Simulation summary

- AsGa₃PSb(100) (No. 44), 8.2 Å slab: HSE06@PBE EA 3.74 eV
- hexagonal GaS, two-dimensional structure, 1-layer-thick film: DFT-LDA EA 4.09 eV
- brookite O₂Ti(010), 9.2 Å slab: r2SCAN meta-GGA EA 5.32 eV; vs expt.: O2Ti (rutile, P42/mnm): electron affinity 4 eV
- rhombohedral GeSe (R3m), sheet, 3 layers: rSCAN (remark: doubtful: the k-points may have missed a band edge, or a crossing of bands) EA 3.60 eV; vs expt.: GeSe (Pnma): electron affinity 4.27 eV (ionisation energy less the band gap)
- As₃Ga₂In(100) (No. 44), 4.1 Å slab: PBE0@PBE EA 3.02 eV
- scheelite-type INaO₄(001), 5.9 Å slab: SCAN EA 5.72 eV
- Al2NP (R3m), (11-20) surface, 5.2 Å film: PBE+D3(BJ) EA 4.51 eV
- ordered Sc₀.₅Al₀.₅N(11-20) (No. 156), 5.0 Å slab: HSE06 hybrid DFT EA 2.18 eV
- Cd₂Pb₂S₅Sn(11-20) (No. 160), 8.0 Å slab: HSE03 EA 3.27 eV
- MgO, slab model of the (001) surface, thickness ≈ 8 Å, Zn substituted for the outermost Mg: HSE06@PBE EA 3.15 eV
- WSSe (R3m), sheet, 1 layer: DFT-LDA (remark: doubtful) EA 3.49 eV
- HNa(001) (No. 225), 21.6 Å slab: DFT (PBEsol) EA 0.90 eV
- K₃P(0001) (No. 194), 10.1 Å slab: revPBE+D3(BJ) EA 1.61 eV
- As₂Ba₂Cd(100) (No. 36), 9.1 Å slab: PBE+D3 EA 2.86 eV
- BeO(001) (No. 136), 6.7 Å slab: RPBE+D3 EA 0.58 eV; vs expt.: BeO (P63mc): electron affinity 1.5 eV
- wurtzite AlAs (P63mc), (10-10) surface, 10.4 Å film: PBEsol+D3(BJ) EA 3.77 eV; vs expt.: AlAs (zincblende, F-43m): electron affinity 3.5 eV (298 K)